Computed values

Crystal	Symmetry	Case	Functional	Result	lab value
RbUO<sub>3</sub>Cl	P2<sub>1</sub>/m, no. 11	under uniaxial strain of +2% in the [100] direction	r²SCAN+SOC	average volume per atom 21 Å^3/atom	unstrained RbUO3Cl (P21/m): volume 20.88 Å³/atom (296 K, diffraction)
MgV<sub>2</sub>O<sub>5</sub>	Cmcm, no. 63	under uniaxial strain of +2.4% in the [001] direction	HSE06	largest local spin magnetic moment μ<sub>spin</sub> 1.030 Bohr magnetons	-
Pt<sub>2</sub>Co<sub>4</sub>Pd	R3m, no. 160	-	MACE-MPA-0 (machine-learned potential)	lowest ω<sub>opt</sub>(Γ) (< 0 if imaginary) 36.72 1/cm	-
Co2ZrSi2	I4/mmm	+3% biaxial strain in the (100) plane	LDA	average volume per atom 13 Å^3/atom	-
Fe<sub>7</sub>Pd	I4/mmm, no. 139	-	PBEsol	lowest ω<sub>opt</sub>(Γ) (< 0 if imaginary) 160.2 1/cm	-
Cu3Au-type Pd<sub>3</sub>Sn	-	biaxially strained by -1.5% in the (111) plane	r2SCAN	calculated VBM–CBM gap 0.0 eV	-
HfTi2VO8	C222	-	LDA	DOS near E<sub>F</sub> (about ±0.4 eV) 0.343 states/eV per atom; near-E<sub>F</sub> spin polarization 80.25 %; largest local spin magnetic moment μ<sub>spin</sub> 0.708 Bohr magnetons	-
sigma-Ta<sub>2</sub>Al	P4<sub>2</sub>/mnm, no. 136	biaxially strained by -1.2% in the (001) plane	r2SCAN	DOS near E<sub>F</sub> (about ±0.4 eV) 0.563 states/eV per atom; strain-induced change in total energy 5.837 meV per atom; average in-plane stress (tensile positive) -4.693 GPa	-